| formula | space group | system | theory | result | expt. |
|---|---|---|---|---|---|
| Si4C3Sn | R3m, #160 | - | PET-OMat-S (machine-learned potential) | elastic tensor component C44 85.36 GPa; Poisson's ratio νH in the Hill approximation 0.231; Vickers hardness (empirical model) 13.26 GPa; isotropic aggregate VP 7.963 km/s; polycrystalline shear wave velocity 4.712 km/s; Debye temperature from elastic constants 644.5 K | - |
| K2NaGaAs2 | - | (010)-oriented film, about 7 Å thick, with Rb for the outermost K | HISS | calculated Eg 1.19 eV | - |
| RhPS | P213 | - | WC | median photon energy of the optical transitions 3.397 eV | - |
| Al2CS | I-42d, #122 | (1 1 0)-oriented surface, 8.9 Å film | HSE06 | E_vac − E_VBM 5.55 eV | - |
| CdSbSe2I | C2/m, #12 | (1 0 0)-oriented surface, 13.5 Å film | PBEsol | surface formation energy 0.27 J m⁻² | - |
| Zr3NiCu2Al3 | P-62m, #189 | (10-10)-oriented surface, 16.9 Å film | r²SCAN | mean nearest-neighbour distance 2.537 angstrom; z_max − z_min of the slab's atomic positions 15.51 angstrom; shortest interatomic contact 2.466 angstrom | - |
| Ir3Co11 | P-6m2, #187 | - | PBEsol | lattice constant a 2.569 angstrom; unit-cell parameter c 28.02 angstrom | - |
| Ta3ZnC2 | P6_3/mmc, #194 | substitutional B impurity at the C site (BC), 1 in 16 | SevenNet-0 (machine-learned potential) | substitution energy E_sub 0.09 eV | - |
| TaMo3ReS10 | Cm, #8 | ultrathin sheet, 1 layer | vdW-DF-cx | E_vac − E_VBM 5.26 eV | - |
| BiSF | Pnma, #62 | neutral interstitial F (F_i), 24-atom cell, from the pure elements | r²SCAN+D3(BJ)-ATM | formation energy E_f -0.52 eV | - |
| barium hexafluorohafnate | Cmme, #67 | - | G0W0+BSE | Eb (lowest direct exciton) 2.288 eV; excitation energy of the lowest-lying bright excitonic state 9.248 eV; n(589 nm) with excitonic effects 1.555 | - |
| BaMgF4 | Cmcm | - | MS-B86bl | calculated largest energy gap near the Fermi level 7.822 eV; calculated energy gap between occupied and unoccupied states 7.822 eV | BaMgF4 (Cmc21): optical gap = 9.5 eV (absorption onset from transmission and excitation spectra) |